Calculated properties

ordered Mg₀.₅Cd₀.₂₅Zn₀.₂₅Se₀.₇₅S₀.₂₅ (Amm2) was studied in GGA-PBEsol, where its volume equals 24.8 Å³/atom.

CuSc₄AlTe₈ (P4̄2m) was studied in HSE06 hybrid DFT, where its density equals 4.292 g/cm³, its mean distance to the nearest neighbour equals 2.670 Å, its lattice constant a equals 6.381 Å, its lattice constant c equals 12.27 Å and its mean distance from the Sc site to its 4 nearest neighbours equals 2.798 Å.

Sr₃Ag₂Mg₂P₄ (P3̄m1) ((101̄0) biaxial strain, ε = -1%) was studied in HSE06 hybrid DFT, where its computed smallest direct gap equals 1.338 eV, its energy relative to the unstrained cell equals 1.778 meV/atom and its mean in-plane stress, positive in tension equals -1.240 GPa.

Within GGA-PBEsol, HfTiN2S (I4mm) (+1% biaxial strain in the (001) plane, other dimensions held) (remark: without LO-TO splitting) is found to have a highest zone-center phonon of 653 cm-1.

Within DFT-LDA, stannite copper manganese tin selenide (I4̄2m) ((001) biaxial strain, ε = +1%) is found to have a magnetic moment of 0.61 μB/atom.

SrPdP (P6₃/mmc) was studied in HSE06 hybrid DFT (remark: doubtful: it includes the strain energy of another functional's geometry), where its formation energy equals -1.11 eV/atom.

Within HSE06 hybrid DFT, Mn₇S₃Te₄ (Imm2) (remark: not the ground state) is found to have a largest spin moment on one atom of 4.670 μB.

Within DFT-LDA, SnSiS4 (I-4) is found to have an elastic constant C13 of 27.51 GPa, an elastic constant C33 of 45.57 GPa, an elastic constant C44 of 26.92 GPa, a Poisson's ratio (Hill average) of 0.257, a longitudinal speed of sound in a polycrystal of 3.587 km/s and a transverse speed of sound in a polycrystal of 2.050 km/s.

Within HSE06 hybrid DFT, Mg₆TiO₈ (Fm3̄m) (+1.5% uniaxial deformation along [001], cell otherwise fixed) (remark: without LO-TO splitting) is found to have a highest zone-center phonon of 680 cm-1.

BaPdNiSi (R3m) was studied in BEEF-vdW, where its density of states within about 0.2 eV of the Fermi level equals 0.681 states/eV per atom and its mean Fermi velocity equals 4.824 10⁵ m/s.

Within PET-OMat-S (machine-learned potential), SrAg₂InGe (Imm2) is found to have a volume of 24.1 Å³/atom.

delafossite PdCoO₂ ((0001) biaxial strain, ε = +2.4%) was studied in PET-MAD-S 1.6 (machine-learned potential), where its energy relative to the unstrained cell equals 15.64 meV/atom and its mean in-plane stress, positive in tension equals 9.753 GPa.

LiMgSeCl (R3m) was studied in GGA-PBEsol, where its long-wavelength refractive index (mean over directions) equals 1.881 and its birefringence (extraordinary less ordinary index) equals -0.111.

TiNbRu₃Ga (Amm2) (under uniaxial strain of +3% in the [001] direction) was studied in GGA-PBEsol (remark: without LO-TO splitting), where its highest zone-center phonon equals 268 cm-1.

Within GGA-PBEsol, In₂GeTe (I4̄2d) ((001) biaxial strain, ε = +1.6%) is found to have an energy relative to the unstrained cell of 2.688 meV/atom and a mean in-plane stress, positive in tension of 0.811 GPa.

Within PBEsol+SOC, FePt (iron platinum) (Amm2) is found to have a magnetic moment of 1.62 μB/atom. Experiment gives FePt (P4/mmm) a saturation moment per atom of 1.7 μB (magnetization).